According to DFT-r2SCAN, Ti2CoNiIr2Ga2 (space group P-4m2) has an EFG asymmetry parameter η at the Ga site of 0.83, a Ga quadrupolar coupling magnitude of 0.986 MHz and a highest Ga NQR frequency of 0.546 MHz.
According to DFT-r2SCAN, ordered MgIn1.75Ga0.25 (space group P-1) has a ρλ along the worst axis of 12.9 ×10⁻¹⁶ Ω m².
According to DFT-r2SCAN, Rh5Pt3 (space group Cmmm) has a Fermi-level density of states g(EF) in the presence of SOC of 1.51 per eV per atom and a spin-orbit-corrected cohesive energy E_coh of 5.24 eV atom⁻¹.
At the r2SCAN+U level, HoMnO3 (space group P63cm) (remark: 4f levels left out) shows a calculated band gap of 1.32 eV. In the lab, it shows an optical gap of 1.35 eV (powder, absorption edge).
At the DFT-r2SCAN level, Rb3AgF7 (space group P4/mbm) shows an EFG tensor eigenvalue Vzz for Ag of 18.4 ×10²¹ V/m² and an EFG asymmetry parameter η at the Ag site of 0.08.
According to DFT-r2SCAN, TaVPdAu (space group P4mm) has a Bader partial charge averaged over Ta sites of 0.81 e, a Bader partial charge averaged over V sites of 0.80 e, a Bader partial charge averaged over Pd sites of -0.72 e and a Bader partial charge averaged over Au sites of -0.89 e.
At the DFT-r2SCAN level, Ti4AuZnC2 (space group P-6m2) shows a formation energy of -0.68 eV atom⁻¹.
At the r2SCAN+U+rVV10 level, KCoI3 (space group P63/mmc) shows an electron effective mass m* of 11.00 m₀.
According to r2SCAN+rVV10, NaAgMgI4 (space group Imma) has a shortest Ag–I bond length of 2.80 Å, a shortest Mg–I bond length of 2.87 Å and a shortest Na–I bond length of 3.07 Å.
According to r2SCAN+rVV10, La3ZnO (space group Cmcm) has a DOS at the Fermi level of 0.66 per eV per atom.
According to DFT-r2SCAN, Cs2AgLuF6 (space group Fm-3m) has a formation energy of -3.21 eV atom⁻¹.
According to DFT-r2SCAN, Au2PdGa (space group P4/mmm) has an average atomic basin volume of gold from Bader analysis of 18.2 Å³, an average atomic basin volume of palladium from Bader analysis of 15.8 Å³ and an average atomic basin volume of gallium from Bader analysis of 12.5 Å³.
At the DFT-HSE06 level, BaCeO2Cl (space group P4mm) shows a calculated band gap of 2.39 eV.
At the DFT-r2SCAN level, Nb2SbO6 (space group C2/c) shows a V/N of 12.9 Å^3/atom.
According to DFT-r2SCAN, Hf3Ni2Si4 (space group C2/m) has a reflectivity (450 nm) of 47 %, a reflectivity (550 nm) of 50 %, a reflectivity (633 nm) of 51 % and a reflectivity (650 nm) of 52 %.
At the r2SCAN+rVV10 level, AuAlSe2 (space group I-42m) shows an energy separation ΔE to the next valence band of 0.29 eV.
According to DFT-r2SCAN, Y4Rh3Au (space group P4/mmm) has a real part of the relative permittivity at 633 nm of -6.1 and a dielectric loss factor ε″ at 633 nm wavelength of 8.2.
At the r2SCAN+rVV10 level, HgCd2S3 (space group Cmc21) shows an elastic modulus c11 of 83.1 GPa, an elastic modulus c12 of 54.9 GPa, an elastic modulus c13 of 47.6 GPa, an elastic modulus c22 of 83.3 GPa, an elastic modulus c23 of 47.9 GPa and an elastic modulus c33 of 94.4 GPa.
According to r2SCAN+rVV10, K2Pb2SeS2 (space group C2/m) has an EFG tensor eigenvalue Vzz for K of 2.35 ×10²¹ V/m², an EFG asymmetry parameter η at the K site of 0.65, a K quadrupolar coupling magnitude of 3.43 MHz, a highest K NQR frequency of 1.83 MHz, an EFG tensor eigenvalue Vzz for Pb of 28.5 ×10²¹ V/m² and an EFG asymmetry parameter η at the Pb site of 0.76.
According to DFT-r2SCAN, PdPtAgSb (space group F-43m) (remark: metallic, and in good metals electrons carry most of the heat) has a K/G of 6.36, a vl of 3.73 km/s, a speed of sound (transverse waves) of 1.34 km/s, a Debye-averaged speed of sound of 1.53 km/s, a Debye characteristic temperature of 176 K and a theoretical minimum κL of 0.53 W m⁻¹ K⁻¹.
At the r2SCAN+rVV10 level, BaAs3 (space group C2/m) shows a Drude plasma frequency of 0.87 eV, an RMS Fermi velocity of 3.55 ×10⁵ m/s, a ρλ of 244 ×10⁻¹⁶ Ω m², an ωp,min of 0.44 eV, a Drude plasma energy (maximum over directions) of 1.22 eV and a ρλ product along the best axis of 132 ×10⁻¹⁶ Ω m².
At the DFT-r2SCAN level, Rh2PtInB (space group P4/mmm) shows an average interband contribution to Im(ε) in the 800–2500 nm range of 32.
At the DFT-r2SCAN level, CePd5Ge3 (space group Pnma) shows a site-projected magnetic moment of Ce of 0.97 μB.
At the GW (G0W0@r2SCAN) level, Ag4RhF7 (space group F-43m) shows a calculated band gap of 2.51 eV.